Q: What does PBE+D3(BJ) give for Y2Bi2Se3Te3 [P1]?
A: The cell length a is 4.204 Å, the b-axis length is 7.276 Å and the c is 10.18 Å.

Q: What does PBEsol give for NbCoNiSi2 [I-4m2]?
A: The cell length a is 3.558 Å, the c is 9.921 Å, the crystal density is 7.054 g cm⁻³, the average nearest-neighbor distance ⟨d_NN⟩ is 2.330 Å and the mean nearest-neighbour (NN) distance of nickel for a coordination number of 4 is 2.221 Å.

Q: What does PBEsol give for a nitrogen dopant on an oxygen site (site 2 of 4) in ordered K2.5Na0.5SbO4 [P2, #3] (6.25% N doping)?
A: The cell length a is 5.674 Å, the b-axis length is 7.449 Å, the c is 6.334 Å, the ⟨d⟩ from the doped site to its 2 NNs is 2.192 Å and the lattice volume change on a per-atom basis is 1.088 %.

Task: estimate the rev-vdW-DF2 result for TaWS4 [P-6m2, #187].
Answer: cell length a 3.247 Å and c 12.28 Å

Task: estimate the PBE+D3(BJ) result for a bismuth dopant on a selenium site (site 2 of 3) in ordered MoS1.25Se0.75 [P3m1, #156] (sublattice concentration 1/9).
Answer: cell length a 3.190 Å, c 25.04 Å, ⟨d⟩ from the doped site to its 3 NNs 2.887 Å and lattice volume change on a per-atom basis 1.214 %

Task: estimate the PBE result for Cu2NiSn [Cmcm, #63].
Answer: cell length a 5.403 Å, b-axis length 9.606 Å, c 4.312 Å, crystal density 9.038 g cm⁻³, average nearest-neighbor distance ⟨d_NN⟩ 2.593 Å and shortest interatomic distance 2.543 Å

Task: estimate the PBEsol result for a germanium dopant on an aluminum site (site 1 of 3) in Al2O3 [R-3, #148] (6.25% Ge doping).
Answer: cell length a 4.859 Å, c 13.52 Å, ⟨d⟩ from the doped site to its 6 NNs 2.048 Å and lattice volume change on a per-atom basis 2.396 %

Task: estimate the r²SCAN result for rhombohedral CsGeI3.
Answer: cell length a 8.457 Å and c 10.95 Å
As measured, it has a = 8.358, c = 10.61 Å (293 K, diffraction).

Q: What does PBEsol give for In substituting for Co in Ba2CoWO6 [Fm-3m] (1 in 4)?
A: The cell length a is 8.091 Å, the ⟨d⟩ from the doped site to its 6 NNs is 2.111 Å and the lattice volume change on a per-atom basis is 2.638 %.

Task: estimate the LDA result for a tin dopant on an indium site (site 1 of 7) in ordered In0.875Ga0.125As [Pm, #6] (14.3% Sn doping).
Answer: cell length a 7.361 Å, b-axis length 4.279 Å, c 14.09 Å, ⟨d⟩ from the doped site to its 4 NNs 2.643 Å and lattice volume change on a per-atom basis 1.778 %

Task: estimate the PBE result for KNaGeF6 [F-43m].
Answer: cell length a 8.292 Å, crystal density 2.898 g cm⁻³, average nearest-neighbor distance ⟨d_NN⟩ 2.011 Å and shortest interatomic distance 1.836 Å

Task: estimate the PBEsol result for Ag substituting for Li in KLiSe [P4/nmm] (1 in 16).
Answer: cell length a 4.452 Å, c 7.223 Å, ⟨d⟩ from the doped site to its 4 NNs 2.706 Å and lattice volume change on a per-atom basis 0.455 %

Task: estimate the PBE+D3(BJ) result for TiSTe [P3m1].
Answer: cell length a 3.509 Å and c 6.082 Å

Q: What does PBE give for Ga substituting for Sn in chalcopyrite MgSnAs2 [I-42d] (1 in 8)?
A: The cell length a is 6.110 Å, the c is 12.08 Å, the ⟨d⟩ from the doped site to its 4 NNs is 2.502 Å and the lattice volume change on a per-atom basis is -1.372 %.

Task: estimate the PBEsol result for a zinc dopant on a cadmium site (site 6 of 6) in Cd6S3SeTe2 [P3m1, #156] (sublattice concentration 1/18).
Answer: cell length a 4.277 Å, c 21.10 Å, ⟨d⟩ from the doped site to its 4 NNs 2.435 Å and lattice volume change on a per-atom basis -1.236 %

Task: estimate the PBE result for ordered In0.5Ga0.5Sb0.5P0.5 [R3m, #160].
Answer: cell length a 4.310 Å, c 21.01 Å, crystal density 4.971 g cm⁻³, average nearest-neighbor distance ⟨d_NN⟩ 2.512 Å, mean nearest-neighbour (NN) distance of phosphorus for a coordination number of 4 2.561 Å and mean nearest-neighbour (NN) distance of antimony for a coordination number of 4 2.709 Å